[r²SCAN] SrCa5As3At3 in Cm, No. 8, at p = 6 GPa: average volume per atom = 28.8 Å³/atom
[r2SCAN+SOC] RbLaSnBr6 in P312, No. 149: average volume per atom = 41.8 Å³/atom
[rVV10] SiBr3 in R-3, No. 148, at p = 1 GPa: average volume per atom = 30.4 Å³/atom [observed: SiBr3 (C2/m) at ambient pressure: volume = 33.76 Å³/atom (173 K, diffraction)]
[GGA-PBEsol] Na2O in P42/mnm: average volume per atom = 16.5 Å³/atom [observed: Na2O (Fm-3m): volume = 14.25 Å³/atom (diffraction)]
[WC] MgPd2Al in Fm-3m: average volume per atom = 14.9 Å³/atom
[GGA-PBEsol] BaSr5Ni2O8 in C2, No. 5: average volume per atom = 15.6 Å³/atom
[HSE] TiNbZr4Zn6 in I4/mmm: average volume per atom = 17.6 Å³/atom
[HSE] HfV3C4 in Pmm2: average volume per atom = 12.1 Å³/atom
[r²SCAN] InBiO2 in P63/mmc, No. 194, -2.4% (11-20) biaxial strain: average volume per atom = 16.4 Å³/atom
[r²SCAN] Mg4ZnO5 in I4/mmm, No. 139: average volume per atom = 9.3 Å³/atom
[SevenNet-0 (machine-learned potential)] TiCr3 in Immm, No. 71 (remark: doubtful: it relaxed to a cell whose proportions differ from the given one's by over 8%): average volume per atom = 12.7 Å³/atom
[GGA-PBEsol] Zr4Au in I4/mmm: average volume per atom = 21.0 Å³/atom
[GGA-PBEsol] Cu3AuZn4 in P4/mmm, No. 123: average volume per atom = 13.1 Å³/atom
[r2SCAN+rVV10] CdAl4Sb4S in R3m: average volume per atom = 28.4 Å³/atom
[r2SCAN+D3(BJ)] CsNO2 in Imm2, No. 44: average volume per atom = 25.0 Å³/atom
[SevenNet-0 (machine-learned potential)] Hf5GeN8 in R-3m: average volume per atom = 12.8 Å³/atom